Simulation summary

HSEsol predicts that Cs<sub>3</sub>Be<sub>2</sub>AsS<sub>2</sub> [#12] has a computed smallest valence-to-conduction band separation at the same k-point of 2.10 eV, a computed SOC-corrected band gap of 2.07 eV, a theoretical density of 4.01 g/cm^3 and an E<sub>hull</sub> (compound itself excluded from the hull) of 61 meV/atom. DFT-r2SCAN predicts that the (110) surface of TaNb [P42/mmc] has a surface energy of 2.5 J/m^2. r2SCANh predicts that LuB<sub>3</sub>C<sub>3</sub> [#189] has a formation energy per atom of -0.4 eV/atom. DFT-HSE06 gives Cu<sub>2</sub>Ge<sub>2</sub>Se<sub>3</sub> [#199] a computed band gap of 1.1 eV. DFT-r2SCAN gives interstitial He in Y2Zr6P9 [P-31m] a single-atom helium binding energy in the host of -0.37 eV, a V(host + one He atom) − V(host) of 2.7 Å3 and a change in the cell's net magnetic moment due to a single helium interstitial of 0.00 Bohr magnetons. r2SCAN+rVV10 predicts that K<sub>2</sub>Na<sub>2</sub>TlHg<sub>2</sub>VSe<sub>6</sub>S<sub>2</sub> [#3] has a cell volume per atom of 27 Å³ per atom. DFT-HSE06 gives RbHgF<sub>3</sub> [#185] a computed smallest valence-to-conduction band separation at the same k-point of 4.11 eV, a theoretical density of 5.30 g/cm^3 and an E<sub>hull</sub> (compound itself excluded from the hull) of -19 meV/atom. DFT-r2SCAN predicts that ZnMoN<sub>2</sub> [#186] has a formation energy per atom of -0.4 eV/atom. DFT-r2SCAN gives Cu<sub>2</sub>InAlSeS<sub>3</sub> [#1] a cell volume per atom of 20 Å³ per atom. r2SCAN+rVV10 predicts that MgIrIn [#70] has a magnetic moment per atom of 0.0 μB/atom. DFT-r2SCAN predicts that AcZr<sub>2</sub>N<sub>3</sub> [#186] has a cell volume per atom of 14 Å³ per atom. DFT-r2SCAN gives BaSr<sub>3</sub>Mn<sub>2</sub>Ti<sub>2</sub>O<sub>12</sub> [#47] an E(lowest non-FM order) − E(FM) of -54 meV per magnetic atom. RPBE gives the (0001) surface of CoRu<sub>3</sub> [#194] (slab: large) a DFT-RPBE adsorption energy E<sub>ads</sub> of H of -0.50 eV. DFT-r2SCAN predicts that a neutral Ru vacancy defect in L21 Ru<sub>2</sub>TiAl has a total magnetic moment difference (cell with one vacancy minus perfect cell) of 0.00 Bohr magnetons. DFT-r2SCAN gives Hf<sub>4</sub>InGaN<sub>2</sub> [#59] a theoretical density of 11.96 g/cm^3, an E<sub>hull</sub> (compound itself excluded from the hull) of 39 meV/atom, a cohesive energy of the solid of 6.19 eV/atom and an electronic density of states at the Fermi level N(E<sub>F</sub>) of 0.32 per eV per atom. DFT-r2SCAN gives VIr<sub>2</sub>N [#160] a largest site-resolved magnetic moment of 0.34 Bohr magnetons, a saturation magnetisation μ_0M_s of 0.00 T, an absolute value of the spin polarization at E<sub>F</sub> of 0.00 % and an E(lowest non-FM order) − E(FM) of -32 meV per magnetic atom. DFT-HSE06 gives niobium oxytrifluoride (NbOF<sub>3</sub>) [#44] a computed smallest valence-to-conduction band separation at the same k-point of 5.67 eV and a computed SOC-corrected band gap of 5.23 eV. r2SCAN+rVV10 predicts that Tl<sub>3</sub>NbS<sub>4</sub> [#43] has a cell volume per atom of 29 Å³ per atom. r2SCAN+rVV10 gives lithium gallium telluride (LiGaTe<sub>2</sub>) [#155] a computed smallest valence-to-conduction band separation at the same k-point of 0.74 eV. Experiment gives LiGaTe2 (chalcopyrite, I-42d) a band gap of 2.31 eV. DFT-r2SCAN predicts that HfSn<sub>2</sub>O<sub>4</sub> [#135] has a formation energy per atom of -2.4 eV/atom. DFT-r2SCAN gives Nb3MnSb2 [P21/m] (remark: the magnetic order is undecided) a magnetic moment per atom of 0.0 μB/atom. r2SCANh predicts that TlMg<sub>24</sub>Cd<sub>7</sub>PS<sub>31</sub> [#160] has a computed SOC-corrected band gap of 1.77 eV, a theoretical density of 2.89 g/cm^3 and an E<sub>hull</sub> (compound itself excluded from the hull) of 68 meV/atom. DFT-r2SCAN gives a neutral Sc vacancy in Sc3Hf6Co8 [P4/m] (Sc-rich) a defect formation energy of 0.3 eV. DFT-r2SCAN predicts that LiAl7O2N6 [Pbam] has a cell volume per atom of 10 Å³ per atom. r2SCAN+rVV10 predicts that the (001) surface of Cu3ZnTi24Se48Br [Pm] has a surface energy of 0.1 J/m^2. DFT-r2SCAN gives Y<sub>4</sub>HfN<sub>5</sub> [#164] a theoretical density of 7.19 g/cm^3, an E<sub>hull</sub> (compound itself excluded from the hull) of 52 meV/atom, a cohesive energy of the solid of 6.61 eV/atom and an electronic density of states at the Fermi level N(E<sub>F</sub>) of 0.12 per eV per atom. DFT-r2SCAN gives HfTi2O6 [I41/amd] a formation energy per atom of -3.5 eV/atom. an estimate of Ce³⁺'s light (r2SCAN+U ΔSCF and a learned potential's force constants, scaled to measurement) predicts that Ba<sub>2</sub>LaAlO<sub>5</sub> [#57] has an estimated E<sub>em</sub> (Ce³⁺, 5d→4f) of 2.63 eV. DFT-HSE06 gives ilmenite sodium bismuthate a computed smallest valence-to-conduction band separation at the same k-point of 2.87 eV, a computed SOC-corrected band gap of 2.81 eV, a theoretical density of 6.47 g/cm^3 and an E<sub>hull</sub> (compound itself excluded from the hull) of -7 meV/atom. Experimentally, NaBiO3 (R-3) has a band gap of 2.6 eV and a density of 6.5 g/cm³ (given as relative density). r2SCAN+rVV10 predicts that PbZn<sub>6</sub>Ga<sub>8</sub>Se<sub>20</sub> [#82] has an incompressibility of 46 GPa. DFT-r2SCAN predicts that TiGeSi<sub>10</sub>N<sub>16</sub> [#6] has an incompressibility of 234 GPa. r2SCAN+U+rVV10 predicts that KNaWMo2O10 [P212121] has a theoretical density of 4.76 g/cm^3.